Computed values

* TaNb<sub>2</sub>WRu<sub>2</sub> [P4mm]: LDA density of states within about 0.2 eV of the Fermi energy 0.802 states/eV per atom
* B2 TiNi, at 9 GPa: r2SCAN density of states within about 0.2 eV of the Fermi energy 1.207 states/eV per atom, average band velocity magnitude at E<sub>F</sub> 3.770 10⁵ m/s
* NbTaSi2 [Cmmm]: PBEsol (remark: doubtful) density of states within about 0.2 eV of the Fermi energy 0.455 states/eV per atom
* hcp Ru [P63/mmc], -2.4% biaxial strain in the (10-10) plane, other dimensions held: PW91 density of states within about 0.2 eV of the Fermi energy 0.768 states/eV per atom, average band velocity magnitude at E<sub>F</sub> 7.056 10⁵ m/s, E<sub>strained</sub> − E<sub>unstrained</sub> 41.28 meV/atom, average in-plane stress (σ<sub>xx</sub> + σ<sub>yy</sub>)/2 (tensile > 0) -21.48 GPa
* FeSi [P6<sub>3</sub>/mmc], started as NiAs type: LDA density of states within about 0.2 eV of the Fermi energy 0.890 states/eV per atom, average band velocity magnitude at E<sub>F</sub> 3.326 10⁵ m/s, spin polarisation in the vicinity of the Fermi level 3.70 %, relative total energy (P213 phase taken as zero) 182.2 meV/atom
* WGe<sub>2</sub> [I4/mmm], +0.5% biaxial strain in the (100) plane: PBE+SOC density of states within about 0.2 eV of the Fermi energy 0.285 states/eV per atom, average band velocity magnitude at E<sub>F</sub> 4.565 10⁵ m/s
* CuAl<sub>2</sub> [I4/mmm]: PBEsol density of states within about 0.2 eV of the Fermi energy 0.364 states/eV per atom, average band velocity magnitude at E<sub>F</sub> 11.43 10⁵ m/s, VRH shear modulus G 21.03 GPa, isotropic Young's modulus in the Voigt–Reuss–Hill (VRH) scheme 59.13 GPa, elastic constant C<sub>11</sub> 152.1 GPa, elastic constant C<sub>12</sub> 95.31 GPa; vs expt.: CuAl2 (I4/mcm): shear modulus 41.4 GPa (4.2 K, ultrasonic pulse-echo), Young's modulus 110 GPa
* Ga<sub>2</sub>NP [P-3m1]: r2SCAN density of states within about 0.2 eV of the Fermi energy 0.295 states/eV per atom
* α-Cr: r2SCAN (remark: doubtful) density of states within about 0.2 eV of the Fermi energy 0.585 states/eV per atom, average band velocity magnitude at E<sub>F</sub> 5.563 10⁵ m/s
* Ti2MoMn [P2/m]: PBEsol density of states within about 0.2 eV of the Fermi energy 1.149 states/eV per atom, average band velocity magnitude at E<sub>F</sub> 3.440 10⁵ m/s
* tetragonal FeTe [P4/nmm]: LDA density of states within about 0.2 eV of the Fermi energy 1.094 states/eV per atom, average band velocity magnitude at E<sub>F</sub> 2.403 10⁵ m/s, spin polarisation in the vicinity of the Fermi level -44.11 %, largest local magnetic moment (spin contribution) 1.381 μ_B; vs expt.: ordered moment 2 μB (for Fe, approximate, slightly off-stoichiometric)
* NbWGeSi<sub>3</sub> [Amm2]: PBE density of states within about 0.2 eV of the Fermi energy 0.262 states/eV per atom
* GaAlNAs [Pmm2], -0.75% uniaxial strain along [100]: LDA density of states within about 0.2 eV of the Fermi energy 0.168 states/eV per atom, average band velocity magnitude at E<sub>F</sub> 4.888 10⁵ m/s, E<sub>strained</sub> − E<sub>unstrained</sub> 0.375 meV/atom, uniaxial stress σ (positive in tension) -0.995 GPa
* LaPd<sub>2</sub>In [P6<sub>3</sub>/mmc], at 4 GPa: PBEsol (remark: doubtful: the average over energy may be far from the value at the Fermi level itself, and can even change the other way) density of states within about 0.2 eV of the Fermi energy 0.512 states/eV per atom
* TlBi [Pm-3m], at 0.5 GPa: PBEsol density of states within about 0.2 eV of the Fermi energy 0.550 states/eV per atom, average band velocity magnitude at E<sub>F</sub> 11.63 10⁵ m/s
* FeMnSSe [R3m], +2.4% biaxial strain in the (10-10) plane, other dimensions held: PBEsol (remark: doubtful) density of states within about 0.2 eV of the Fermi energy 0.497 states/eV per atom, spin polarisation in the vicinity of the Fermi level 53.38 %